[PET-OMat-S (machine-learned potential)] NbMoN2 (R-3m): volume per atom = 11 Å3/atom
[PBE] MgZn5Sb4 (P-42m, tetragonal), at 1.5 GPa: volume per atom = 26 Å3/atom
[PBEsol] Mg3CdZn2Te6 (P3m1): volume per atom = 32 Å3/atom
[CHGNet 0.3.0 (machine-learned potential)] L21 FeCo2Ge, at 5 GPa: volume per atom = 11 Å3/atom
[PET-MAD-S 1.6 (machine-learned potential)] NiAs-type VP (P6_3/mmc, hexagonal): volume per atom = 13 Å3/atom; vs experiment: volume = 13.62 Å³/atom (diffraction)
[PET-OMAD-S (machine-learned potential)] Mg14SiBi (Amm2, orthorhombic): volume per atom = 22 Å3/atom
[r2SCAN] MoWO5 (I4mm, tetragonal), at 3 GPa: volume per atom = 17 Å3/atom
[PET-OMat-S (machine-learned potential)] Zr2InC MAX phase (P6_3/mmc, hexagonal): volume per atom = 19 Å3/atom
[PBE] MnFe2Ni3 (P4/mmm, tetragonal), -0.5% (001) biaxial strain: volume per atom = 11 Å3/atom
[PBE] AgGaS2 (R3m): volume per atom = 20 Å3/atom; vs experiment: AgGaS2 (I-42d): volume = 21.15 Å³/atom (diffraction)
[LDA] PtCuAl (F-43m, cubic): volume per atom = 16 Å3/atom
[revPBE] galena (PbS): volume per atom = 28 Å3/atom; vs experiment: volume = 26.06 Å³/atom (250 K, diffraction)
[PET-OMat-S+D3(BJ) (machine-learned potential)] BeBrCl (Ima2), +2% uniaxial strain along [001]: volume per atom = 25 Å3/atom
[MACE-MPA-0 (machine-learned potential)] Ni2CuSn (Pmm2, orthorhombic): volume per atom = 13 Å3/atom; vs experiment: Ni2CuSn (Fm-3m): volume = 13.05 Å³/atom (diffraction)
[LDA] SnGe2SiO8 (C2/m, monoclinic), -3% (001) biaxial strain: volume per atom = 9 Å3/atom
[PBEsol] arsenopyrite (FeAsS): volume per atom = 14 Å3/atom; vs experiment: volume = 14.62 Å³/atom (diffraction)
[PBE] TaAl2 (I41/amd), at 4 GPa: volume per atom = 16 Å3/atom
[PBE] hcp Fe, under uniaxial strain of +1.5% in the [11-20] direction (remark: doubtful): volume per atom = 10 Å3/atom; vs experiment: unstrained Fe (Im-3m): volume = 11.76 Å³/atom (298 K, diffraction)
[SevenNet-0 (machine-learned potential)] Ta2GeSi3 (Amm2, orthorhombic): volume per atom = 16 Å3/atom
[CHGNet 0.3.0 (machine-learned potential)] Ir3VO6 (R3, rhombohedral): volume per atom = 11 Å3/atom
[vdW-DF-cx] Bi2OSe2 (P4/nmm, tetragonal): volume per atom = 24 Å3/atom
[PBEsol] Ir3Co7 (P3m1, trigonal), at 5 GPa (remark: doubtful: the cell isn't fully relaxed): volume per atom = 12 Å3/atom
[PBEsol] Si5Ge3 (P-43m), -1.5% uniaxial strain along [110]: volume per atom = 21 Å3/atom
[PBE+D3(BJ)] CuBr (I41/amd): volume per atom = 24 Å3/atom; vs experiment: CuBr (F-43m): volume = 23.09 Å³/atom (diffraction)